Computed values

| Formula | Space group | System | Method | Remark | Result | observed |
|---|---|---|---|---|---|---|
| hexagonal NaO2Sc | P63/mmc, #194 | - | HSE06 hybrid DFT | - | calculated smallest direct gap 6.325 eV | - |
| monoclinic C3Si2Sn7 | Cm, #8 | - | MACE-MPA-0 (machine-learned potential) | - | formation energy 0.58 eV per atom | - |
| Mg2HgCdSe4 | P31m | - | MS0 | doubtful: it includes the strain energy of another functional's geometry | energy relative to the P3m1 order 0.248 meV/atom | - |
| hexagonal NiSiV | P63/mmc, #194 | - | SevenNet-l3i5 (machine-learned potential) | - | formation energy -0.53 eV per atom | - |
| delafossite AgInO2 | R-3m | -1% biaxial strain in the (11-20) plane | HSE06 hybrid DFT | - | lattice constant a 3.283 Å; lattice constant c 18.71 Å; density 7.198 g/cm³; mean distance to the nearest neighbour 2.090 Å; shortest distance from In to its first shell of neighbours 2.165 Å; longest distance from In to its first shell of neighbours 2.182 Å | unstrained AgInO2 (3-layer polytype, R-3m): a = 3.276, c = 18.875 Å (powder X-ray diffraction) |
| monoclinic S4SeSr6Te | C2/m, #12 | at 1 GPa | SCAN+rVV10 | doubtful | mean electron effective mass 0.40 electron masses | - |
| monoclinic As3Co10Mg2P | C2, #5 | - | r2SCAN meta-GGA | doubtful: it relaxed to a cell whose proportions differ from the given one's by over 8% | formation energy -0.09 eV per atom | - |
| CrCo | Pnma | - | DFT (PBEsol) | - | volume 10.5 Å³ per atom | - |
| hexagonal C2CdHf3 | P63/mmc, #194 | +2.4% (11-20) biaxial strain, out-of-plane dimension fixed | DFT (PBEsol) | - | density of states within about 0.4 eV of the Fermi level 0.404 states/eV per atom; energy relative to the unstrained cell 18.32 meV/atom; mean in-plane stress, positive in tension 7.498 GPa | - |
| trigonal As2BaO8Ti | P-3, #147 | - | optB86b-vdW | - | volume 14.2 Å³ per atom | - |
| tetragonal Bi2Ca5O2 | P4/mmm, #123 | +2.4% (001) biaxial strain | SOGGA11 | - | onset of strong absorption (10 per μm) 1.833 eV; reflectance at 589 nm 32.17 %; refractive index at 589 nm 3.395; extinction coefficient at 589 nm 0.839; refractive index at 193 nm 0.968; extinction coefficient at 193 nm 1.511 | - |
| tausonite (O3SrTi) | - | under +1.5% shear between [001] and [110] | vdW-DF-C09 | - | hole mass (harmonic mean over directions) 1.113 m_e; energy relative to the unstrained cell 1.021 meV/atom; shear stress 1.829 GPa | - |
| perovskite CsCaH3 | Pm-3m | - | r2SCAN meta-GGA | - | mean electron effective mass 0.47 electron masses | - |
| tetragonal AuMn2RuSb2 | P-4m2, #115 | +1% axial strain in the [110] direction | PET-OMat-S (machine-learned potential) | - | volume 20.3 Å³ per atom | - |
| tetragonal Ba2PbRuS6 | P4/mmm, #123 | - | r2SCAN meta-GGA | - | net magnetic moment 0.31 μB per atom | - |
| CuP2CrSe6 | C2 | - | DFT-LDA | - | net magnetic moment 0.30 μB per atom | - |
| cubic BaO3Ta | Pm-3m, #221 | - | PBEsol+SOC | - | density of states within about 0.2 eV of the Fermi level 0.227 states/eV per atom | - |
| O6OsRe | - | two-dimensional crystal, +0.8% in-plane biaxial strain | r2SCAN+rVV10 | - | density of states within about 0.2 eV of the Fermi level 0.273 states/eV per atom; spin polarisation near the Fermi level 28.38 %; largest spin moment on one atom 0.679 μB | - |
| HgIn4As4S | R3m | - | r2SCAN meta-GGA | - | formation energy -0.37 eV per atom | - |
| CsMnBr3 | P63/mmc | +2% biaxial strain in the (0001) plane, other dimensions held | r2SCAN meta-GGA | not the ground state | mean electron effective mass 1.54 electron masses | - |
| LaAsS4 | I41/a | - | r2SCAN meta-GGA | - | bulk modulus 63 GPa | - |
| monoclinic IrSnTe4 | P2/m, #10 | - | BEEF-vdW | - | volume 29.1 Å³ per atom | - |
| monoclinic Al4As10Ga2InSc3 | C2, #5 | - | DFT (PBEsol) | - | formation energy -0.47 eV per atom | - |
| cubic GaLiNiPt | F-43m, #216 | - | r2SCAN meta-GGA | - | density of states within about 0.2 eV of the Fermi level 0.442 states/eV per atom; mean Fermi velocity 5.342 10⁵ m/s | - |